crystal & symmetry & expt. & functional & result \\
\hline
Li2SrCu2P2 & R-3m & - & r²SCAN & bulk modulus B 65 GPa \\
Rb2PtC2 & P-3m1 & volume 26.08 Å³/atom (diffraction) & r²SCAN & cell volume per atom 26.3 A^3/atom \\